DFT results

r²SCAN gives Zn2(PO4)F (C2/c) a mh* along b of 1.6 m_e, a hole effective mass along the c axis of 2.6 m_e and a mh* (⊥ bc plane) of 6.3 m_e. r²SCAN+rVV10 predicts that MgTl₃Li₃Br₈ (R-3m, No. 166) has a calculated smallest valence-to-conduction band separation at the same k-point of 3.00 eV and a calculated energy gap including spin-orbit interaction of 2.06 eV. r²SCAN predicts that La3ZrZn4 (P4/mmm) has an ωp of 3.28 eV, an RMS Fermi velocity of 3.28 ×10⁵ m/s, a ρλ of 16.9 ×10⁻¹⁶ Ω m², a lowest free-carrier plasma energy of 2.23 eV, a largest principal plasma frequency of 3.69 eV and a ρλ product along the best axis of 13.8 ×10⁻¹⁶ Ω m². r²SCAN predicts that SrYNiSe3 (C2/m) has a shortest Ni–Se distance of 2.42 Å, a shortest Y–Se distance of 2.83 Å and a shortest Sr–Se distance of 3.12 Å. r²SCAN predicts that AlLaSi (I-4m2, No. 119) has a free-carrier plasma energy without interband screening of 1.94 eV, a lowest principal unscreened plasma frequency of 1.82 eV, an energy of the lowest plasmon mode of 13.88 eV, a Q_LSP (−ε′/ε″) at 633 nm of 0.01, a solar absorptance of an opaque sample of 46 % and a daylight transmittance of a 10 nm film of 30 %. Measurements on AlLaSi (I41md) find a plasma energy of 1.49 eV (single crystal, 295 K, infrared reflectivity). r²SCAN gives AlAg₂Sc (Fm-3m, No. 225) a compression modulus of 105 GPa. HSE06 gives Ti₂CrTl₂S₆ (P-1, No. 2) a calculated bandgap of 1.1 eV. r²SCAN predicts that MgZn2Ga7 (Cmmm) has an Im ε_inter at ħω = 3 eV of 12 and an Im ε_inter at ħω = 5 eV of 2.4. r²SCAN gives Ga₂Zn₂Sr₃ (C2/m, No. 12) a mean atoms-in-molecules (AIM) charge on Sr of 1.31 e, a mean atoms-in-molecules (AIM) charge on Zn of -1.01 e and a mean atoms-in-molecules (AIM) charge on Ga of -0.95 e. r²SCAN predicts that YPb₂LiTe₄ (P2/m, No. 10) has an Eg (r2SCAN, no SOC) of 1.05 eV. r²SCAN predicts that Fe₁₅Cr₂Sm₂ (R-3m, No. 166) has a total magnetic moment without the 4f contribution of 36.17 μB per formula unit, a non-4f contribution to the magnetisation of 1.59 T and a P(EF) in % without 4f magnetic moments of -35. r²SCAN gives Zn₄Rh₂Sr₃ (C2/m, No. 12) an Im ε_inter at ħω = 0.5 eV of 67, an Im ε_inter at ħω = 0.75 eV of 26, an Im ε_inter at ħω = 1 eV of 19, an Im ε_inter at ħω = 1.25 eV of 17, an Im ε_inter at ħω = 1.5 eV of 16 and an Im ε_inter at ħω = 2 eV of 13. r²SCAN gives RbBaCu2F8 (I-4) a saturation magnetisation μ_0M_s of 0.064 T and a spin polarisation P(EF) of 100 %. r²SCAN gives Sr2MnPt3As4 (P-4m2) a density of electronic states at εF of 0.28 per eV per atom. HSE06 predicts that NaLaSe₂O₈ (P-1, No. 2) has a calculated smallest valence-to-conduction band separation at the same k-point of 5.94 eV and a calculated energy gap including spin-orbit interaction of 5.86 eV. r²SCAN+U predicts that CuAg₄F₆ (P4/mnc, No. 128) has a depth of the other spin channel's band edge below the valence band maximum of 0.01 eV and a spin splitting between the conduction band edges of 0.11 eV.